DFT results

WAl3 in P4/mmm; PET-OMat-S (machine-learned potential); volume per atom: 16 Å³ per atom
Ti3Ru in Immm, +2% biaxial strain in the (001) plane; DFT-PBEsol (remark: without LO-TO splitting); highest phonon wavenumber at q = 0 (without LO–TO splitting): 269 cm^-1
NbVO$_5$ in #31, +1.6% biaxial strain in the (001) plane; DFT (r2SCAN); maximum first-shell bond length around vanadium: 1.745 Å; lattice strain perpendicular to the (001) planes: -1.272 %
chalcopyrite MgSnAs$_2$; HISS; computed bandgap energy: 1.7 eV
chalcopyrite MgSiP2 in I-42d, +1% uniaxial strain along [110]; AM05; strain energy: 0.448 meV per atom; longitudinal stress in uniaxial tension (+) or compression (−): 0.678 GPa
fluorite-type PtAl$_2$, -3.6% uniaxial strain along [001]; MEAM (force field); strain energy: -3.728 meV per atom; longitudinal stress in uniaxial tension (+) or compression (−): 0.792 GPa
KSrCO$_3$F in #187, -2% biaxial strain in the (0001) plane; GLLB-SC; computed bandgap energy: 8.8 eV; vs experimental value: unstrained KSrCO3F (P-6m2): optical gap 6.36 eV (single crystal, UV transmission cut-off wavelength)
LuScSe$_2$BrCl in #25, on the lattice of LuScS2BrCl; HSE06+D3 (remark: without LO-TO splitting); highest phonon wavenumber at q = 0 (without LO–TO splitting): 307 cm^-1
pyrite-type MgO$_2$, -4.5% biaxial strain in the (001) plane, other dimensions held; HISS; computed E$_g$^dir: 8.505 eV; strain energy: 48.47 meV per atom; avg. in-plane stress (+ = tension): -20.70 GPa; vs experimental value: MgO2 (Pa-3): optical gap 4.41 eV (nanostructure, UV-Vis absorption)
Ba$_2$HgTe$_2$F$_2$ in #115; PBE0; volume per atom: 28 Å³ per atom
GaIn4N5 in I-4m2; vdW-DF; volume per atom: 16 Å³ per atom
TaZn7 in Fm-3m; PET-OMat-S (machine-learned potential); softest optical mode frequency at q = 0 (negative if unstable): -59.84 cm^-1
Ti$_6$PtSn$_2$ in #189; MACE-MPA-0 (machine-learned potential); G$_{Hill}$: 40.84 GPa; VRH Young's modulus: 110.3 GPa; stiffness matrix element C11: 172.2 GPa; stiffness matrix element C12: 108.7 GPa; stiffness matrix element C13: 102.7 GPa; stiffness matrix element C33: 144.2 GPa
AgCuZnSiTeSe3 in P1; hybrid DFT (HSE06); average distance from Te to its 4 nearest neighbors: 2.621 Å
Sc$_2$SeP in #166; WC; electronic density of states near the Fermi level (within about 0.2 eV): 0.404 states/eV per atom; average electron speed at the Fermi level: 5.387 10⁵ m/s
BaNiZn in #187; DFT-PBEsol; bulk elastic modulus: 48 GPa
SrMoO$_4$ in #63; DFT-PBEsol; a: 7.603 Å; cell parameter along the b axis: 6.743 Å; unit-cell parameter c: 7.652 Å; crystallographic density D$_x$: 4.191 g/cm^3; mean NN distance: 1.891 Å; vs experimental value: SrMoO4 (scheelite, I41/a): density 4.662 g/cm³
CsYRuH$_6$ in #216; N12; formation energy: 0.0 eV per atom
Ga$_2$GeTe in #122; DD-r²SCANH; computed bandgap energy: 1.0 eV
Al$_3$PAsSb in #21; PET-OMat-S (machine-learned potential); G$_{Hill}$: 36.65 GPa; VRH Young's modulus: 92.29 GPa; Poisson's ratio from the Hill-averaged bulk and shear moduli: 0.259; empirically estimated Vickers hardness: 5.534 GPa; longitudinal acoustic velocity (polycrystalline average): 5.701 km s⁻¹; polycrystalline transverse sound velocity: 3.251 km s⁻¹
Ti$_3$Cd in #194; DFT (LDA); volume per atom: 17 Å³ per atom
AsSeCl in #156, +1.5% biaxial strain in the (0001) plane; r²SCAN+D3(BJ) (remark: without LO-TO splitting); highest phonon wavenumber at q = 0 (without LO–TO splitting): 272 cm^-1
Mg2SnSiP4 in I-4; PET-OMAD-S (machine-learned potential); G$_{Hill}$: 29.07 GPa; VRH Young's modulus: 76.08 GPa; highest Gamma-point phonon wavenumber of the calculated cell: 459.2 cm^-1; ΔE$_{mix}$ vs. I$\bar{4}$2d MgSiP$_2$ and I$\bar{4}$2d MgSnP$_2$: 2.802 meV per atom; Poisson's ratio from the Hill-averaged bulk and shear moduli: 0.309; longitudinal acoustic velocity (polycrystalline average): 6.000 km s⁻¹
Tl$_2$Ga$_2$Se$_3$Te in #160, +2.4% biaxial strain in the (0001) plane; r²SCAN+D3(BJ); strain energy: 8.043 meV per atom; avg. in-plane stress (+ = tension): 1.780 GPa
Ni$_2$CuIn in #139; DFT-PBEsol (remark: without LO-TO splitting); highest phonon wavenumber at q = 0 (without LO–TO splitting): 253 cm^-1
SnGeO$_4$ in #119, at 20 GPa; DSH; computed E$_g$^dir: 6.342 eV
MoSn$_3$S$_6$Se$_2$ in #12; DFT (r2SCAN); computed bandgap energy: 0.0 eV
ZnTe in F-43m; DFT (LDA) (remark: without LO-TO splitting); highest phonon wavenumber at q = 0 (without LO–TO splitting): 192 cm^-1; vs experimental value: highest zone-centre phonon 176.8 cm⁻¹ (inelastic neutron scattering at room temperature)
Li$_2$ZrCl$_6$ in #148; LDA (VWN); computed bandgap energy: 3.5 eV
zinc-blende CdTe in F-43m, +0.8% uniaxial strain along [110]; PBEsol+D3; computed bandgap energy: 0.8 eV; vs experimental value: unstrained CdTe (F-43m): band gap 1.44 eV
Li$_2$VI$_3$F in #71; hybrid DFT (HSE06); crystallographic density D$_x$: 4.121 g/cm^3; mean NN distance: 2.575 Å; a: 4.079 Å; cell parameter along the b axis: 5.698 Å; unit-cell parameter c: 16.11 Å; mean Li-site bond distance (CN = 7): 3.319 Å
ZnGaSnBi$_2$Sb in #44; AM05; volume per atom: 33 Å³ per atom